DFT results

β-Li3PO4 in Pmn21
functional: HSE06
calculated least direct gap: 8.13 eV
measured: Li3PO4 (γ, Pnma): band gap 8.0 eV (single crystal)

LaAl$_7$V$_6$O$_{18}$ in R$\bar{3}$, #148
functional: HSE06
calculated least direct gap: 3.45 eV
density: 4.97 g/cm³
energy above competing phases: 108 meV/atom

FeReF$_7$ in P$\bar{1}$, #2
functional: r2SCAN+U+rVV10
calculated least direct gap: 1.74 eV

Ba2Ni2PdO5 in I-4m2
functional: HSE06
calculated least direct gap: 2.43 eV

Cs$_2$InBi in I4$_1$cd, #110
functional: HSE06
calculated least direct gap: 0.90 eV

2H-WSeS in P63mc
functional: HSE06
calculated least direct gap: 2.11 eV
calculated band gap with spin-orbit coupling: 1.37 eV
measured: WSeS (P3m1): optical gap 1.89 eV (film, 1 layer, 4 K, reflectance contrast and photoluminescence); WSeS (alloy, P63/mmc): optical gap 1.77 eV (1 layer, micro-photoluminescence peak)

Fe$_4$GeO$_8$ in R3m, #160
functional: HSE06
calculated least direct gap: 2.52 eV

SrAcFe3O7 in P21
functional: r2SCAN+U
calculated least direct gap: 3.21 eV

Au$_3$AlO$_4$ in P$\bar{1}$, #2
functional: HSE06
calculated least direct gap: 1.00 eV

Na2GeIrO6 in P21/c
functional: HSE06
calculated least direct gap: 1.70 eV

Ca$_3$IrO$_6$ in P2$_1$/c, #14
functional: HSE06
calculated least direct gap: 1.84 eV

Ba$_2$Hg$_6$Sc$_3$CrRu$_4$O$_{24}$ in R$\bar{3}$, #148
functional: HSE06
calculated least direct gap: 1.53 eV

SrAgNbO$_4$ in Cccm, #66
functional: HSE06
calculated least direct gap: 2.47 eV
density: 5.49 g/cm³

Pb$_2$TiO$_6$ in P2/c, #13
functional: r2SCAN+rVV10
calculated least direct gap: 1.25 eV

SnW$_2$Se$_6$ in P$\bar{1}$, #2
functional: r2SCAN+rVV10
calculated least direct gap: 0.77 eV

CoF2 in Pbca
functional: r2SCAN+U
calculated least direct gap: 3.91 eV

La$_2$Mg$_3$N$_4$ in C2/m, #12
functional: r2SCAN
calculated least direct gap: 1.74 eV

CsSrSb in P4/nmm, #129
functional: HSE06
calculated least direct gap: 2.06 eV

Li$_3$Mn$_4$CuP$_4$ in Pccm, #49
functional: HSE06
calculated least direct gap: 1.12 eV

ErZrSbO5 in P21/c, #14
functional: r2SCAN
remark: 4f levels left out
calculated least direct gap: 2.85 eV

Ba$_2$LuO$_3$(O$_2$) in P2$_1$/c, #14
functional: r2SCAN
calculated least direct gap: 0.60 eV

KLiMgTe2 in I-4m2
functional: HSE06
calculated least direct gap: 3.21 eV

Cs$_2$KAs in F$\bar{4}$3m, #216
functional: HSE06
calculated least direct gap: 1.61 eV

Cd$_4$TeSe$_3$ in Pmm2, #25
functional: HSE06
calculated least direct gap: 1.28 eV
calculated band gap with spin-orbit coupling: 1.14 eV

Y2ZrGeSe6 in P21/c, #14
functional: HSE06+D3
calculated least direct gap: 1.47 eV
density: 5.92 g/cm³

MnTiTe$_2$ in P6$_3$/mmc, #194
functional: r2SCAN+rVV10
calculated least direct gap: 0.11 eV

Ba$_5$Bi$_3$ in P6$_3$/mcm, #193
functional: HSE06
calculated least direct gap: 0.20 eV

NbPO5 in C2
functional: r2SCANh
calculated least direct gap: 4.05 eV
density: 4.40 g/cm³
energy above competing phases: 278 meV/atom

CaSiO$_3$ in P2$_1$/m, #11
functional: HSE06
calculated least direct gap: 6.59 eV

InSbSe3 in C2/m
functional: r2SCAN+rVV10
calculated least direct gap: 1.09 eV
measured: InSbSe3 (Pnma): band gap 0.92 eV (optical measurement)

Na3BO3 in Cmcm
functional: HSE06
calculated least direct gap: 4.41 eV

Cu2ZnO4 in I41/a
functional: HSE06
calculated least direct gap: 2.05 eV